DFT results

TiMoPtSi3 (space group Amm2), +1.2% uniaxial strain along [001] | DFT-PBEsol | lattice constant a 3.271 Å | lattice constant b 4.003 Å | lattice constant c 13.15 Å | density 8.160 g/cm³ | mean distance to the nearest neighbour 2.519 Å | shortest distance from Pt to its first shell of neighbours 2.364 Å
trigonal ScY$_{6}$GaN$_{8}$ (space group P3m1, No. 156), in the ScIn$_{6}$GaN$_{8}$ lattice | DFT-PBEsol | onset of strong absorption (10 per μm) 3.137 eV | reflectance at 589 nm 24.61 % | refractive index at 589 nm 2.969 | extinction coefficient at 589 nm 0.037 | refractive index at 193 nm 2.125 | extinction coefficient at 193 nm 1.940
LiGaO2 (space group P63/mmc) | DFT-PBEsol | volume 10.8 Å³/atom; vs experimental value: LiGaO2 (Pna21): volume = 10.75 Å³/atom (diffraction)
trigonal MnIr$_{3}$Al$_{2}$ (space group P$\bar{3}$m1, No. 164), parallel (FM) spin order | DFT-r2SCAN | volume 13.6 Å³/atom
monoclinic Mg$_{3}$Zn$_{3}$S$_{2}$Se$_{4}$ (space group Cm, No. 8) | DFT-HSE06 | calculated smallest direct gap 3.051 eV
rhombohedral Pb$_{2}$STe (space group R3m, No. 160) | DFT-PBEsol | volume 29.3 Å³/atom
trigonal Ta$_{2}$Ti$_{2}$Cu$_{3}$ (space group P3m1, No. 156) | WC (remark: doubtful: it includes the strain energy of another functional's geometry) | energy of formation -0.03 eV/atom
ZrTiMoPd (space group P4mm) | DFT-r2SCAN | density of states within about 0.2 eV of the Fermi level 0.629 states/eV per atom | mean Fermi velocity 3.701 10⁵ m/s
rhombohedral Sc$_{3}$C$_{2}$ (space group R$\bar{3}$m, No. 166) | SCAN+rVV10 (remark: doubtful: it includes the strain energy of another functional's geometry) | energy of formation -0.61 eV/atom
hexagonal TiCoAl (space group P$\bar{6}$2m, No. 189) | DFT-PBEsol | energy of formation -0.53 eV/atom
tetragonal TaMo$_{3}$Ru$_{10}$Co$_{2}$ (space group I4/mmm, No. 139) | DFT-r2SCAN | density of states within about 0.4 eV of the Fermi level 0.957 states/eV per atom
rhombohedral Zr$_{2}$Ti$_{2}$Ru$_{3}$N$_{7}$ (space group R3m, No. 160), -0.5% (0001) biaxial strain | DFT-HSE06 | volume 10.1 Å³/atom
rhombohedral ScGaB$_{2}$O$_{6}$ (space group R$\bar{3}$, No. 148) | evGW0@r2SCAN | calculated band gap 8.09 eV
orthorhombic CaZnO$_{2}$ (space group Pmmn, No. 59), +1.2% (001) biaxial strain | vdW-DF2 | mean electron mass 0.33 m_e
monoclinic Ir$_{2}$I$_{5}$Br (space group Cm, No. 8) | rVV10 | mean electron mass 0.77 m_e
BaHfAs2O8 (space group P-3m1) | DFT-PBEsol | hole mass (harmonic mean over directions) 1.936 m_e | median energy of the optical transitions 9.125 eV
Cs3InF6 (space group I4/mmm), on the lattice of Cs3TlF6 | DFT-r2SCAN | onset of strong absorption (10 per μm) 6.964 eV | reflectance at 589 nm 3.874 % | refractive index at 589 nm 1.490 | extinction coefficient at 589 nm 0.000 | refractive index at 193 nm 1.718 | extinction coefficient at 193 nm 0.078
Al2TaC2 (space group Immm), at 1.5 GPa | HISS | calculated band gap 0.00 eV
hexagonal Li$_{2}$NbVSe$_{4}$ (space group P$\bar{6}$m2, No. 187) | PET-OMat-S (machine-learned potential) | energy of formation -1.00 eV/atom
orthorhombic In$_{3}$GaAs$_{2}$Sb$_{2}$ (space group Amm2, No. 38), +2% (010) biaxial strain | PET-OMat-S (machine-learned potential) | volume 32.3 Å³/atom
trigonal BaCa$_{2}$CuSnSiO$_{8}$ (space group P3, No. 143) | DFT-r2SCAN | density 4.875 g/cm³ | mean distance to the nearest neighbour 1.936 Å | lattice constant a 5.568 Å | lattice constant c 7.051 Å | mean distance from the Cu site to its 6 nearest neighbours 2.099 Å
orthorhombic Mn$_{2}$Ni$_{4}$PtPd (space group Pmmm, No. 47), +1.5% (001) biaxial strain | DFT-PBEsol | volume 12.2 Å³/atom
orthorhombic BaIr$_{2}$Tl$_{5}$ (space group Immm, No. 71) | MACE-MPA-0 (machine-learned potential) | shear modulus (Hill average) 14.32 GPa | Young's modulus (Hill average) 38.99 GPa | Poisson's ratio (Hill average) 0.361 | longitudinal speed of sound in a polycrystal 2.350 km/s | transverse speed of sound in a polycrystal 1.096 km/s | elastic Debye temperature 122.7 K
Al4Se4BrClI2 (space group P1), on the lattice of Al4Te4BrClI2 | HSE06+D3 (remark: doubtful) | hole mass (harmonic mean over directions) 1.061 m_e
Ag2Au (space group P-3m1) | DFT-r2SCAN | density 13.14 g/cm³ | mean distance to the nearest neighbour 2.889 Å | lattice constant a 2.913 Å | lattice constant c 7.097 Å | mean distance from the Ag site to its 12 nearest neighbours 2.904 Å
orthorhombic Ti$_{3}$NbO$_{8}$ (space group Cmmm, No. 65) | DFT-PBEsol | volume 9.4 Å³/atom
tetragonal CaFePtSi$_{2}$ (space group I$\bar{4}$m2, No. 119) | DFT-r2SCAN | calculated band gap 0.00 eV
trigonal Ga$_{3}$As$_{2}$Sb (space group P$\bar{3}$m1, No. 164) | DFT-r2SCAN | calculated band gap 0.00 eV
MnIrCoGe (space group F-43m) | DFT-r2SCAN | net moment 1.26 μB/atom
Pb6S2SeTe3 (space group C2/m) | evGW0@r2SCAN | calculated smallest direct gap 1.010 eV
orthorhombic Mg$_{6}$Zn$_{4}$CdSi (space group Cmmm, No. 65) | PET-MAD-S 1.6 (machine-learned potential) | shear modulus (Hill average) 14.10 GPa | Young's modulus (Hill average) 38.90 GPa | Poisson's ratio (Hill average) 0.379 | longitudinal speed of sound in a polycrystal 4.137 km/s | transverse speed of sound in a polycrystal 1.825 km/s | elastic Debye temperature 234.5 K
rhombohedral RuGaF$_{6}$ (space group R$\bar{3}$, No. 148) | DFT-HSE06 | volume 12.5 Å³/atom